DFT results

[DFT (PBEsol)] trigonal CdZn2Te3(11-20) (space group P3m1), d_slab = 4.5 Å: VBM depth below vacuum = 5.44 eV
[DFT (PBE)] pyrite-type platinum diantimonide(001) (space group Pa-3), d_slab = 13.1 Å: ⟨d_NN⟩ = 2.664 angstrom, geometric slab thickness excluding atomic radii = 11.23 angstrom, shortest interatomic contact = 2.647 angstrom
[DFT (PBEsol)] tetragonal AlSc2N3(001) (space group I4/mmm), d_slab = 19.6 Å (remark: doubtful: it includes the strain energy of another functional's geometry): surface formation energy = 1.19 J/m2
[DFT-LDA] anti-CdI2-type Ti2O (space group P-3m1), (10-10) surface, 10.3 Å film: E_vac − E_F = 3.37 eV
[PBEsol+D3(BJ)] orthorhombic Cd2HgZnS2Se2 (space group Aem2) (remark: doubtful: it includes the strain energy of another functional's geometry): excess enthalpy over a mechanical mixture of Pmm2 Cd3ZnS2Se2 and Pmm2 Hg3ZnS2Se2 = 1.125 meV per atom
[r2SCAN meta-GGA] orthorhombic MgCdZnHgTe4 (space group Aem2): calculated electronic band gap = 1.13 eV
[DFT (PBE)] α-silicon nitride, point defect Ga_Si (site 1 of 2), 1 out of 12: lattice parameter a = 7.873 angstrom, c = 5.683 angstrom, average distance from the impurity site to the 4 nearest atoms = 1.894 angstrom, lattice volume change on a per-atom basis = 2.258 %
[PBE0@PBE] matlockite (PbFCl), point defect Se_Cl, 1 out of 8: calculated maximum bandgap in the neighbourhood of the Fermi energy = 2.258 eV, calculated energy of the lowest unoccupied state relative to the highest occupied state = 1.914 eV, total spin magnetic moment of the cell = 1 μB, maximum spin magnetic moment on a single atom = 0.337 μB; vs experimental value: undoped PbFCl (P4/nmm): band gap 5.2 eV (single crystal, reflection spectroscopy)
[DFT (PBE)] tetragonal LaNi2P2 (space group I4/mmm): ΔE_f = -0.99 eV atom⁻¹
[DFT (PBEsol)] tetragonal La2CrO6 (space group I-42m): cell volume per atom = 15.5 Å³/atom; vs experimental value: La2CrO6 (C2/c): volume 14.26 Å³/atom (diffraction)
[DFT (PBEsol)] orthorhombic WGeSi (space group Cmmm): density of states N(E) averaged over approximately E_F ± 0.2 eV = 0.195 states/eV per atom
[RPBE] orthorhombic SZO(001) (space group Pnma), d_slab = 5.8 Å: VBM depth below vacuum = 4.86 eV
[MACE-MPA-0 (machine-learned potential)] Ge3N4 (space group I-43d): bulk modulus B = 180 GPa; vs experimental value: Ge3N4 (Fd-3m): bulk modulus 322 GPa (laser ultrasonics)
[PET-OMAD-S (machine-learned potential)] orthorhombic lithium metasilicate(110) (space group Cmc21), d_slab = 9.2 Å: surface formation energy = 1.58 J/m2
[DFT (PBE)] orthorhombic tantala(110) (space group Cmmm), d_slab = 11.1 Å: VBM depth below vacuum = 6.51 eV
[r2SCAN meta-GGA] rhombohedral Ge5Si9 (space group R3m), point defect P_Ge (site 1 of 5), 1 out of 15 (remark: doubtful: it includes the strain energy of another functional's geometry): substitution energy = 0.51 eV
[r2SCAN meta-GGA] rhombohedral CSi3 (space group R-3m), point defect H_C, 1 out of 8: lattice parameter a = 3.365 angstrom, c = 35.15 angstrom, average distance from the impurity site to the 4 nearest atoms = 2.079 angstrom, lattice volume change on a per-atom basis = -2.126 %
[PBE+D3(BJ)] tetragonal cupric oxide (space group P42/mmc): density of states N(E) averaged over approximately E_F ± 0.2 eV = 0.530 states/eV per atom, average Fermi velocity = 3.127 10⁵ m/s
[DFT (PBE)] rhombohedral Li2PtOsO6 (space group R-3), neutral point defect V_Pt, 40-atom supercell: density of states N(E) averaged over approximately E_F ± 0.4 eV = 0.330 states/eV per atom
[SevenNet-0+D3(BJ) (machine-learned potential)] 3R-MoSSe (space group R3m): ΔE_f = -0.88 eV atom⁻¹
[DFT (PBEsol)] PbSn3O4, point defect Cu_Pb in a sheet, 1 out of 4 (remark: doubtful): VBM depth below vacuum = 4.54 eV
[DFT (PBE)] zincblende gallium antimonide: cell volume per atom = 30.3 Å³/atom
[LAK] monoclinic HfWO4 (space group Pc): calculated electronic band gap = 0.00 eV
[PET-MAD-S 1.6 (machine-learned potential)] monoclinic InAuS3 (space group Cc): cell volume per atom = 24.2 Å³/atom
[DFT (PBE)] orthorhombic Ta2NbWAl12 (space group Pmmm), neutral point defect V_Al (site 5 of 6), vs. pure elements, 32 atoms/cell (remark: doubtful: it includes the strain energy of another functional's geometry): ΔE_f = 1.33 eV
[HSE06@PBE] hexagonal lanthana(0001) (space group P-3m1), d_slab = 6.2 Å: calculated electronic band gap = 5.40 eV; vs experimental value: bulk La2O3 (P-3m1): band gap 6.0 eV (indirect, approximate)
[DFT (PBE)] Ga3Te2Se, isolated sheet: electron affinity = 3.50 eV
[DFT (PBEsol)] Au, (111) film, about 7 Å thick, with Cu for the outermost Au: E_vac − E_F = 4.73 eV
[DFT (PBEsol)] MoAlB MAB phase, point defect Pb_Al, 1 out of 10: substitution energy = 3.22 eV
[HSE06@PBE] rocksalt rubidium fluoride(001), d_slab = 17.2 Å: calculated electronic band gap = 6.77 eV; vs experimental value: bulk RbF (rock salt, Fm-3m): band gap 10.3 eV (mostly low-temperature values)
[MACE-MPA-0 (machine-learned potential)] cubic Ag3Zn (space group Pm-3m), neutral point defect V_Ag, 32-atom supercell, Ag-rich conditions: ΔE_f = 0.71 eV
[DFT (PBEsol)] carbon dioxide, (0001) slab, thickness ≈ 8 Å, S substituted for the outermost O: calculated electronic band gap = 2.48 eV